Calculated properties

- Mn₂FeNi [No. 123]: PET-MAD-S 1.6 (machine-learned potential) cell volume per atom 10.3 A^3/atom
- W₃Mo₂ [No. 69]: PET-MAD-S 1.6 (machine-learned potential) cell volume per atom 15.9 A^3/atom
- NaYF₄ [No. 166]: rVV10 cell volume per atom 14.0 A^3/atom
- Ta₆FeNi [No. 200]: DFT-PBE cell volume per atom 16.5 A^3/atom
- fcc LaH₃, uniaxially strained by +0.5% along [110]: revPBE cell volume per atom 11.0 A^3/atom
- W3Mo5 [Cmm2], +2.4% uniaxial strain along [100]: DFT-PBEsol cell volume per atom 15.7 A^3/atom
- Hf₂Pt₂S₇Se [No. 8]: PET-OMat-S (machine-learned potential) cell volume per atom 21.8 A^3/atom
- Li₆CoCl₈ Suzuki phase: DFT-PBEsol cell volume per atom 17.4 A^3/atom [measured: volume 17.99 Å³/atom (diffraction)]
- wurtzite CdO: SevenNet-l3i5 (machine-learned potential) cell volume per atom 17.1 A^3/atom [measured: CdO (Fm-3m): volume 12.95 Å³/atom (diffraction)]
- InTe [No. 194]: PBE+D2 cell volume per atom 34.4 A^3/atom [measured: InTe (Fm-3m): volume 29.22 Å³/atom (diffraction)]
- PdFe [No. 164]: PET-OMat-S (machine-learned potential) cell volume per atom 13.9 A^3/atom
- VIrSi [F-43m]: DFT-PBEsol cell volume per atom 15.4 A^3/atom
- Ta₄NbC₅ [No. 187]: PET-MAD-S 1.6 (machine-learned potential) cell volume per atom 11.6 A^3/atom
- rock-salt TiN [Fm-3m], +3.6% biaxial strain in the (001) plane: SevenNet-l3i5 (machine-learned potential) cell volume per atom 10.1 A^3/atom [measured: unstrained TiN (Fm-3m): volume 9.51 Å³/atom (diffraction)]
- Si2GeO6 [C2], -3% biaxial strain in the (001) plane: CHGNet 0.3.0 (machine-learned potential) cell volume per atom 13.2 A^3/atom
- Al₂CTe [No. 160]: DFT-PBEsol cell volume per atom 19.0 A^3/atom